formula; space group; case; expt.; functional; remark; result
AlAs (aluminium arsenide); -; (10-10)-oriented slab, roughly 14 Å in thickness, outermost As sites occupied by N; -; LDA; -; "average nearest-neighbor distance ⟨d_NN⟩ 2.236 Å; thickness excluding van der Waals radii 9.891 Å; separation between a replacement atom and the closest atom in the rest of the thin film 1.803 Å"
Ti2WVO8; Cm; -; -; PET-OMat-S (machine-learned potential); -; "shear modulus (VRH average) 42.87 GPa; Young's modulus E in the Hill approximation 118.0 GPa; max. Γ phonon freq. (computed cell) 887.0 cm⁻¹"
HfWN2; P3; v_Hf[0] defect (6-fold site), calculated in a cell of 36 atoms; -; PBE; -; "mean outward displacement of first-shell atoms from the defect site 0.056 Å; largest displacement of a host atom 0.162 Å"
SnSiO4; Cmmm; -; -; r2SCAN+D3(BJ); -; "calculated largest energy gap near the Fermi level 3.000 eV; calculated HOMO-LUMO gap 3.000 eV"
In2SeS; -; sheet; -; PBE; doubtful; ionization potential 6.24 eV
EuS (europium monosulfide); Fm-3m; -; volume 26.58 Å³/atom (diffraction); MACE-MPA-0 (machine-learned potential); -; cell volume per atom 25.1 Å3/atom
Fe2Ni; C2/m; -; -; PET-OMat-S (machine-learned potential); -; E_f 0.01 eV atom⁻¹
(010) GeSiO4 surface; Pc; slab thickness = 5.1 Å; -; PBEsol; -; "average nearest-neighbor distance ⟨d_NN⟩ 1.648 Å; extent of the slab's atomic coordinates along the surface normal 2.835 Å; closest atom–atom distance 1.609 Å"
chalcopyrite copper indium selenide; -; -; volume 24.30 Å³/atom (293 K, diffraction); PBEsol; -; cell volume per atom 24.0 Å3/atom
BaSnF4; P4/nmm; -; a = 4.356 Å (powder, X-ray diffraction), density 5.15 g/cm³ (tetragonal, X-ray density); r2SCAN+D3(BJ); -; "lattice parameter a 4.319 Å; c lattice constant 10.81 Å; calculated density 5.468 g cm⁻³; average nearest-neighbor distance ⟨d_NN⟩ 2.320 Å; average spacing between adjacent layers 10.81 Å"
(110) theta-aluminium oxide surface; -; slab thickness = 5.7 Å; Al2O3 (phase not stated): electron affinity 1.92 eV; PBE; -; EA 3.29 eV
LaNbO4 (lanthanum orthoniobate); I41/a; (001) surface plane, slab thickness = 5.7 Å; LaNbO4 (C2/c): optical gap 4.35 eV (from a fit that allows for excitons, at an unstated temperature, by diffuse reflectance, on a powder); PBE0@PBE; -; calculated VBM–CBM gap 6.98 eV